First-principles data

In experiments on PbWO4 (I41/a), the volume is 14.89 Å³/atom (diffraction). According to DFT-PBEsol, orthorhombic PbWO4 in Cmcm has an atomic volume of 14 Å3/atom.
At the PET-OMat-S (machine-learned potential) level, tetragonal TiInSb in P4/nmm shows a bulk modulus B0 of 76 GPa.
At the DFT-PBEsol level, orthorhombic Mg3Hf2TiIr3Ga3 in Imm2 (biaxially strained by +1.2% in the (001) plane) (remark: doubtful) shows an orientationally averaged electronic relative permittivity εr,∞ of 20.13 and a n_avg (long-wavelength limit, mean over directions) of 4.487.
At the PBEsol+DMFT level, Ta2V4N3 in C2/m shows a theoretical electronic band gap of 0.0 eV.
At the DFT-PBEsol level, trigonal Mo2Ru3Ni in P3m1 shows a mean density of states in a window of roughly ±0.2 eV centred on EF of 1.053 states/eV per atom, a polycrystalline shear modulus in the Voigt-Reuss-Hill approximation of 122.2 GPa, a modulus of elasticity (Hill average) of 321.8 GPa, an elastic modulus C11 of 448.1 GPa, an elastic modulus C12 of 246.8 GPa and an elastic modulus C13 of 180.1 GPa.
At the DFT (LDA) level, V2GaC in P63/mmc (+2.4% uniaxial strain along [11-20]) shows a theoretical electronic band gap of 0.0 eV.
According to GAM, tetragonal TiMo2Ru in I4/mmm has an atomic volume of 15 Å3/atom.
At the DFT-PBEsol level, tetragonal InBN2 in P-4m2 (at 1.5 GPa) (remark: doubtful) shows an orientationally averaged electronic relative permittivity εr,∞ of 8.203 and a n_avg (long-wavelength limit, mean over directions) of 2.864.
According to DFT-PBEsol, orthorhombic Ti2MnB2 in Cmmm has a formation energy per atom of -0.8 eV atom⁻¹.
At the DFT-PBEsol level, monoclinic Na2LaScSeS3 in Pm ((010) in-plane biaxial strain of +2%, no out-of-plane cell relaxation) shows a frequency of the lowest Γ-point optical mode (negative values denote imaginary frequencies) of 58.36 cm^-1, an orientationally averaged electronic relative permittivity εr,∞ of 5.928 and a n_avg (long-wavelength limit, mean over directions) of 2.435.
According to SG4, LiSr2AgO4 in P4/mmm has an electron band mass of 1.04 m_0.
In experiments on unstrained Sr2CuO3 (single-chain cuprate, Immm), the band gap is 1.5 eV. According to HSE12, orthorhombic Sr2CuO3 in Immm (biaxially strained by -1.2% in the (001) plane) has a theoretical electronic band gap of 0.0 eV.